Ni5O8 (C2/m) / PET-OMat-S (machine-learned potential) (remark: not the ground state) / volume: 10 Å³ per atom
As2LaNa3 (C2/m) / PET-OMAD-S (machine-learned potential) / volume: 24 Å³ per atom
FeMn4Ta5 (P4/mmm) / DFT-r2SCAN / volume: 14 Å³ per atom
Ti5Ga3 (I4/mcm) / DFT-r2SCAN / volume: 16 Å³ per atom; vs expt.: Ti5Ga3 (P63/mcm): volume = 16.55 Å³/atom (diffraction)
Zr2N2O (I4/mmm) / DFT-HSE06 / volume: 18 Å³ per atom
NSm (Fm-3m) / MACE-MPA-0 (machine-learned potential) / volume: 16 Å³ per atom; vs expt.: volume = 16.08 Å³/atom (diffraction)
BiCa2CdSb (Cmc21) / PET-OMat-S (machine-learned potential) / volume: 31 Å³ per atom
ordered Zn0.5Cd0.5Ac2O4 (Cmmm) / SG4 / volume: 15 Å³ per atom
HfSn2Se6 (P-31m) / SevenNet-l3i5+D3(BJ) (machine-learned potential) / volume: 26 Å³ per atom
ZrAuIn (P63mc) / DFT-r2SCAN / volume: 21 Å³ per atom
BaSrGa2F10 (C2) / DFT-r2SCAN / volume: 16 Å³ per atom
K2Sb2SSe3 (P1) / DFT-PBEsol / volume: 31 Å³ per atom
NOTi10 (P-1) / DFT-r2SCAN / volume: 15 Å³ per atom
NbVO5 (P-1) / DFT-r2SCAN / volume: 11 Å³ per atom
Mg2O3Zn (P4/nmm) / DFT-r2SCAN / volume: 9 Å³ per atom
Ba3SiCl2 (Immm) / PET-OMAD-S+D3(BJ) (machine-learned potential) / volume: 32 Å³ per atom